DFT results

formula & symmetry & theory & computed energy band gap [eV] & expt. \\
\hline
monoclinic AuAsSe & P2$_{1}$/c & HSE06 & 0.39 & - \\
orthorhombic NbBr$_{2}$Cl$_{2}$ & Immm & HSE06 & 2.02 & - \\
C19H18OS & P-1 & r2SCAN+rVV10 & 2.46 & - \\
monoclinic RbKFe$_{2}$S$_{4}$ & C2 & HSE06 & 2.45 & - \\
monoclinic Ag$_{2}$ZnF$_{5}$ & Cc & HSE06 & 0.73 & - \\
hexagonal Y166 & P6/mmm & r2SCAN & 0.00 & - \\
rhombohedral LiCr$_{2}$TaO$_{6}$ & R3 & HSE06 & 4.37 & - \\
Na3AlBr6 & Cmc21 & HSE06 & 4.35 & - \\
monoclinic Ca$_{2}$BiSbO$_{6}$ & P2$_{1}$/m & HSE06 & 1.74 & - \\
Ag2PbRhF8 & P2/m & HSE06 & 0.00 & - \\
Zn2SeS & P-4m2 & HSE06 & 2.76 & - \\
rhombohedral Ba$_{2}$UVO$_{6}$ & R$\bar{3}$m & HSE06 & 2.29 & - \\
monoclinic LiPaBr$_{6}$ & C2/m & r2SCAN+rVV10 & 2.15 & - \\
cubic PdPtCuZn & F$\bar{4}$3m & r2SCAN & 0.00 & - \\
monoclinic CaMn$_{3}$P$_{2}$ & C2/m & HSE06 & 0.00 & - \\
tetragonal BaSrMo$_{2}$O$_{6}$ & I4/mmm & HSE06 & 1.00 & - \\
EuMn2Sb2 & P-3m1 & r2SCAN+rVV10 & 0.00 & - \\
monoclinic RbPuNbO$_{6}$ & C2 & HSE06 & 3.26 & - \\
monoclinic RuOF & P2$_{1}$/c & HSE06 & 0.00 & - \\
K2TeBr6 & P4/mnc & HSE06 & 2.71 & K2TeBr6 (P21/c): optical gap 2.17 eV (optical) \\
triclinic LiCr$_{2}$TiO$_{6}$ & P1 & HSE06 & 1.89 & - \\
tetragonal ThTa$_{4}$O$_{12}$ & I4/mmm & r2SCAN & 2.48 & - \\
rhombohedral Rh$_{4}$CuGa$_{3}$ & R$\bar{3}$m & r2SCAN & 0.00 & - \\
rhombohedral Pd$_{3}$Ga$_{2}$S$_{2}$ & R$\bar{3}$m & r2SCAN & 0.00 & - \\